Simulation summary

| compound | symmetry | system | experiment | theory | remark | result |
|---|---|---|---|---|---|---|
| Zr₂CrMnCo₂ | Cmcm, orthorhombic | +1.5% biaxial strain in the (100) plane | - | r²SCAN | doubtful: it relaxed to a cell whose proportions differ from the given one's by over 8% | net magnetization 1.1 μB per atom |
| MnCo₄Ni₄ | I4/mmm, tetragonal | - | - | r²SCAN | - | mean atomic volume 11 Å³/atom |
| gallium monoselenide | F-43m, cubic | - | GaSe (phase not stated): formation enthalpy = -161.2 kJ/mol | DFT-LDA | - | formation energy from the elements -0.2 eV per atom |
| C12H4I4O2S4 | P-1 | - | a = 7.1, b = 7.729, c = 9.751 Å (single crystal, 300 K, synchrotron single-crystal X-ray diffraction, on the paper's own axes) | r2SCAN+rVV10 | - | a-axis lattice constant 6.867 Å; lattice parameter b 7.452 Å; unit-cell parameter c 9.744 Å; crystal density 3.139 g/cc; average nearest-neighbour interatomic distance 1.426 Å |
| La₂In₂Ge₂O | I4/mmm, tetragonal | on the lattice of La2Y2Ge2O | - | GGA-PBEsol | - | c33 104.1 GPa; c44 21.99 GPa; ν (Hill average) 0.260; longitudinal wave speed cL in a polycrystal 3.906 km s⁻¹; polycrystalline shear wave velocity 2.225 km s⁻¹; elastic Debye temperature θD 256.7 K |
| Al5P2AsSb2 | Cc | - | - | GGA-PBEsol | doubtful: it relaxed to a cell whose proportions differ from the given one's by over 8% | mean atomic volume 24 Å³/atom |
| CrMn₂Co | Fm-3m, cubic | +0.8% biaxial strain in the (110) plane | - | PBEsol+DMFT | - | maximum PM-phase persistent d-shell moment 1.706 μ_B; largest equal-time local magnetic moment of any d shell 2.572 μ_B; mass enhancement m*/m 3.114 |
| Au₂InSn | P4/mmm, tetragonal | - | - | AM05+SOC | - | near-Fermi-level density of states (DOS, window half-width ≈ 0.2 eV) 0.412 states/eV per atom |
| HfTiNbSn | P4mm, tetragonal | -0.8% biaxial strain in the (001) plane | - | PBEsol+SOC | - | mean atomic volume 19 Å³/atom |
| Au₆Ni₅ | Immm, orthorhombic | - | - | GGA-PBEsol | doubtful: it relaxed to a cell whose proportions differ from the given one's by over 8% | near-Fermi-level density of states (DOS, window half-width ≈ 0.4 eV) 1.358 states/eV per atom; degree of spin polarisation around EF -27.01 %; maximum spin magnetic moment on a single atom 0.295 μ_B |
| t-hafnium(IV) oxide | - | +1.6% uniaxial strain along [110] | unstrained HfO2 (phase not stated): smallest direct gap = 5.9 eV | GLLB-SC | - | computed lowest direct band-gap energy E_dir 7.816 eV |
| Hg₂PbSiP₄ | I-4, tetragonal | - | - | HSE | - | computed lowest direct band-gap energy E_dir 0.627 eV; directionally averaged hole effective mass (harmonic mean) 0.121 m₀ |